## BeHg$_{3}$S$_{2}$Se$_{2}$ (space group Fmm2, orthorhombic), +2% (001) biaxial strain
r2SCAN meta-GGA results
computed smallest direct gap: 0.572 eV

## Al$_{2}$As$_{2}$InN (space group P3m1, trigonal), -3% (0001) biaxial strain
SCAN0 results
computed smallest direct gap: 0.800 eV
energy relative to the unstrained cell: 25.71 meV/atom
mean in-plane stress, positive in tension: -7.019 GPa

## Cl$_{4}$K$_{2}$RbTl (space group P2/m, monoclinic)
DD-RSH-CAM results
computed smallest direct gap: 6.949 eV

## chalcopyrite lithium aluminum telluride
DFT-LDA results
computed smallest direct gap: 2.378 eV

## gray selenium, [0001]–[1$\bar{1}$00] shear strain: +2.25%
HSE06+D3(BJ) results
computed smallest direct gap: 1.639 eV
energy relative to the unstrained cell: 1.290 meV/atom
shear stress: 0.732 GPa
observed: unstrained Se (P3221): smallest direct gap 1.95 eV (at an unstated temperature)

## KClF6 (space group R-3), +2.25% uniaxial strain along [11-20]
HISS results
computed smallest direct gap: 4.903 eV

## AlGaN$_{2}$ (space group Cm, monoclinic)
HSE06 hybrid DFT results
computed smallest direct gap: 4.290 eV

## LiNbTe$_{2}$ (space group P6$_{3}$/mmc, hexagonal)
HSE06 hybrid DFT results
computed smallest direct gap: 1.295 eV

## AsGa$_{7}$P$_{2}$Sb$_{4}$ (space group R3m, rhombohedral)
r2SCAN0 results
computed smallest direct gap: 0.773 eV

## BrCl$_{3}$CsOV (space group P1, triclinic), +1% (100) biaxial strain
r2SCAN meta-GGA results
computed smallest direct gap: 1.195 eV

## Cs4AuCuAs2 (space group C2/m)
HSE06 hybrid DFT results
computed smallest direct gap: 1.728 eV

## cadmium tetraphosphide (space group P2$_{1}$/c, monoclinic)
DFT-LDA results
remark: doubtful: the gap is so narrow that the bands may be crossed or inverted
computed smallest direct gap: 0.209 eV
observed: band gap 1.0 eV (monoclinic)

## baddeleyite-type titanium dioxide (space group P2$_{1}$/c, monoclinic)
HSE06 hybrid DFT results
computed smallest direct gap: 4.045 eV
observed: TiO2 (anatase, I41/amd): smallest direct gap 3.5 eV

## LSO (space group I4$_{1}$/amd, tetragonal)
HSE06 hybrid DFT results
computed smallest direct gap: 5.030 eV
observed: Lu2SiO5 (C2/c): optical gap 6.6 eV (8 K)

## tantalum pentoxide (space group Pmmn, orthorhombic), -3% [010] uniaxial strain
MN15 results
computed smallest direct gap: 6.347 eV
observed: unstrained Ta2O5 (Amm2): band gap 4.0 eV (powder, diffuse reflectance)

## bismuth selenobromide (space group P6$_{3}$mc, hexagonal)
r2SCAN50 results
computed smallest direct gap: 3.828 eV
observed: BiSeBr (Pnma): smallest direct gap 1.54 eV (film, room-temperature photoluminescence peak)

## CsFH (space group C2/m, monoclinic), +1.5% [100] uniaxial strain
vdW-DF3-opt1 results
computed smallest direct gap: 5.535 eV

## chalcopyrite zinc silicon nitride, P = 5 GPa
evGW0@PBEsol results
computed smallest direct gap: 4.892 eV

## CsMgBeCl5 (space group P1)
DD-RSH-CAM results
computed smallest direct gap: 9.155 eV

## CuLiSb$_{2}$Sr$_{2}$ (space group P$\bar{6}$m2, hexagonal), lattice parameters set to LiSr$_{2}$CuAs$_{2}$ values
vdW-DF-C09 results
remark: doubtful: the gap is so narrow that the bands may be crossed or inverted
computed smallest direct gap: 0.512 eV

## HgI$_{4}$Sr$_{2}$ (space group R$\bar{3}$m, rhombohedral), lattice parameters set to Ca$_{2}$HgI$_{4}$ values
HSE06 hybrid DFT results
computed smallest direct gap: 3.677 eV

## rutile SnO2 (space group P42/mnm), -2% biaxial strain in the (110) plane
HSE06 hybrid DFT results
computed smallest direct gap: 3.229 eV
observed: unstrained SnO2 (P42/mnm): band gap 3.6 eV (bulk)

## Cs$_{2}$F$_{5}$OSb (space group I4mm, tetragonal)
evGW0@r2SCAN results
computed smallest direct gap: 7.270 eV

## Ag$_{2}$In$_{2}$S$_{3}$Se (space group C2, monoclinic), +0.5% (001) biaxial strain
evGW0@r2SCAN results
computed smallest direct gap: 1.173 eV

## AuBiF$_{4}$ (space group I4$_{1}$/amd, tetragonal)
HSE12s results
computed smallest direct gap: 3.989 eV
hole mass (harmonic mean over directions): 6.228 m_e
elastic constant C11: 103.0 GPa
elastic constant C12: 72.02 GPa
elastic constant C13: 62.71 GPa
elastic constant C33: 132.3 GPa

## carbon dioxide (space group R$\bar{3}$c, rhombohedral)
optPBE-vdW results
computed smallest direct gap: 6.573 eV

## Hf3Pt3Ge2C (space group I-4m2)
HSE06 hybrid DFT results
computed smallest direct gap: 0.260 eV

## GeLi$_{2}$S$_{4}$Sn (space group I$\bar{4}$2m, tetragonal)
HSE06 hybrid DFT results
computed smallest direct gap: 2.448 eV

## Al$_{5}$As$_{3}$P$_{2}$ (space group Cm, monoclinic), P = 6 GPa
r2SCAN+rVV10 results
computed smallest direct gap: 2.058 eV

## 2H-aluminum phosphide
DD-RSH-CAM results
computed smallest direct gap: 3.252 eV
observed: AlP (zincblende, F-43m): smallest direct gap 3.62 eV (300 K, excitonic gap, photoluminescence)

## rhombohedral perovskite lanthanum gallate, uniaxial [1$\bar{1}$00] strain of +3.6%, laterally clamped
HSE06 hybrid DFT results
computed smallest direct gap: 5.057 eV
observed: unstrained LaGaO3 (Pnma): band gap 4.4 eV

## AuC$_{2}$K (space group P4/mmm, tetragonal)
HSE06 hybrid DFT results
computed smallest direct gap: 3.023 eV